formula	space group	case	method	remark	result
ScCo3B2	P6/mmm	without spin polarization	DFT (r2SCAN)	-	formation energy -0.5 eV/atom
ordered HfPtSn0.5Ge0.5	I-42d	-	r²SCAN+rVV10	-	density 12.92 g/cm³; energy above competing phases 17 meV/atom; cohesive energy 6.58 eV/atom
Na7BiS2(101)	I4_1md	different surface termination	r²SCAN+rVV10	may be polar	surface energy 0.4 J/m2
NbTeSeI2	C2/m	-	r²SCAN+D4	-	bulk modulus 20 GPa
Tb4Ga13	Im-3m	-	DFT (r2SCAN)	4f moments left out	magnetic moment 0.0 μB/atom
Cu5GaSi2Se8	P1	-	r²SCANh	-	volume 21 Å³/atom
Ca2MgTe3	P6_3/mmc	-	r²SCAN+rVV10	-	magnetic moment 0.0 μB/atom
Ni3SnAs	Pnma	-	DFT (r2SCAN)	-	magnetic moment 0.0 μB/atom
YPt2B	P6_222	-	DFT (r2SCAN)	-	bulk modulus 171 GPa
δ-Ni2Al3	P-3m1	(10-10) surface, no spin	DFT (r2SCAN)	-	surface energy 2.0 J/m2
Be8BCl3F16	Imm2	(013) surface	DFT (r2SCAN)	-	surface energy 0.5 J/m2
NaNiAsO4(0001)	R-3	-	r²SCAN+U+rVV10	-	surface energy 0.4 J/m2
Cs2TcO3F3	P6_3mc	-	r²SCAN+rVV10	-	calculated band gap 3.5 eV
eta-phase (Nb3Ni2Si)	-	(331) surface, without spin polarization	DFT-PBEsol	-	surface energy 2.8 J/m2
MnPd4In	P21/m	-	DFT (r2SCAN)	-	largest atomic moment 4.19 μB; magnetisation 0.00 T; size of the spin polarisation at Fermi level 0.00 %; lead of parallel spins over the best other order -41 meV per magnetic atom
Ba31YO31N	R3m	-	r²SCAN0	-	calculated band gap 2.5 eV
Sr9Bi2Te6	P-1	-	r²SCAN+rVV10	-	calculated band gap 1.2 eV
La4IrO7	C2/m	-	DFT (r2SCAN)	-	density 7.66 g/cm³; energy above competing phases 60 meV/atom; cohesive energy 6.71 eV/atom; states at Fermi level 0.17 per eV per atom
CaZr(AsO4)2	I-4m2	-	a hybrid's calculation of manganese's light (HSE06 ΔSCF on r²SCAN+U's structure, scaled to measurement)	-	energy of Mn²⁺'s emission 2.41 eV
Ru2NbGe(101)	I4/mmm	-	DFT (r2SCAN)	-	work function 4.8 eV
Ba4As2Se	I-42d	neutral V_Se center, in the selenium-rich limit	DFT (r2SCAN)	-	formation energy 5.0 eV
Pd5Pb3(33-1)	C2/c	-	DFT (r2SCAN)	-	surface energy 0.9 J/m2
K2Dy4Cu4S9	C2/m	-	hybrid DFT (HSE06)	-	bulk modulus in HSE06 57 GPa; shear modulus in HSE06 34 GPa; Young's modulus in HSE06 85 GPa
La37Ga36	Immm	-	a learned potential, on slabs that it relaxed and DFT didn't	-	mean surface energy of the equilibrium shape, from slabs that a learned potential relaxed and DFT didn't 0.71 J/m²; share of the equilibrium shape on its main form of face, from slabs that a learned potential relaxed and DFT didn't 54 %; flatness of the equilibrium shape, from slabs that a learned potential relaxed and DFT didn't 2.36; elongation of the equilibrium shape, from slabs that a learned potential relaxed and DFT didn't 1.01; sphericity of the equilibrium shape, from slabs that a learned potential relaxed and DFT didn't 0.80